Simulation summary

When Zr2Ni2Sn in Cmmm (+0.75% biaxial strain in the (010) plane) is calculated with PBEsol+DMFT, the largest lasting moment of a d shell in the paramagnet is 0.036 μB, the largest instantaneous moment of a d shell is 1.038 μB and the mass enhancement of the quasiparticles is 1.094.
Measurements on AgCNS (C2/c) find a band gap of 3.4 eV (powder, nanostructure, diffuse reflectance). We ran DD-PBE0 on monoclinic AgCNS and found that its calculated band gap is 3.98 eV.
We ran r2SCAN on LaIn2BiTe2S2 in P2/m, no. 10 and found that its volume is 32.6 Å³/atom.
We ran r2SCAN on WRu5Al4 in P4/mmm, no. 123 and found that its density is 9.742 g/cm³, its mean distance to the nearest neighbour is 2.587 Å, its lattice constant a is 2.994 Å, its lattice constant c is 15.15 Å and its mean distance from the W site to its 8 nearest neighbours is 2.644 Å.
We ran MS0 on SrLa2Se3 in P-3m1 and found that its volume is 29.2 Å³/atom.
We ran HSE06 on TaNb3N4O4 in P1, no. 1 (remark: doubtful: it includes the strain energy of another functional's geometry) and found that its energy of mixing from TaNO and NbNO in the P21/c structure is 0.147 meV/atom.
When Cd4Zn2Al in I4/mmm, no. 139 is calculated with PBEsol, the formation energy is 0.15 eV/atom.
When SnPtS2Se2 in P-3m1, no. 164 (+2% biaxial strain in the (0001) plane, other dimensions held) is calculated with rVV10, the density of states within about 0.2 eV of the Fermi level is 0.175 states/eV per atom, the energy relative to the unstrained cell is 9.485 meV/atom and the mean in-plane stress, positive in tension is 3.188 GPa.
When Rb2V2Br5Cl in Amm2, no. 38 is calculated with WC (remark: not the ground state; doubtful: it includes the strain energy of another functional's geometry), the formation energy is -1.36 eV/atom.
We ran DD-PBE0 on RbSc2Cl7 in Cmmm, no. 65 (+3% biaxial strain in the (001) plane, other dimensions held) and found that its calculated smallest direct gap is 5.059 eV.
We ran LDA on half-Heusler YNiBi (at 4 GPa) and found that its volume is 20.2 Å³/atom.
When TlInS in Cmcm, no. 63 (-0.8% biaxial strain in the (001) plane) is calculated with r2SCAN, the lowest optical phonon at the zone centre (negative if imaginary) is 28.69 cm⁻¹.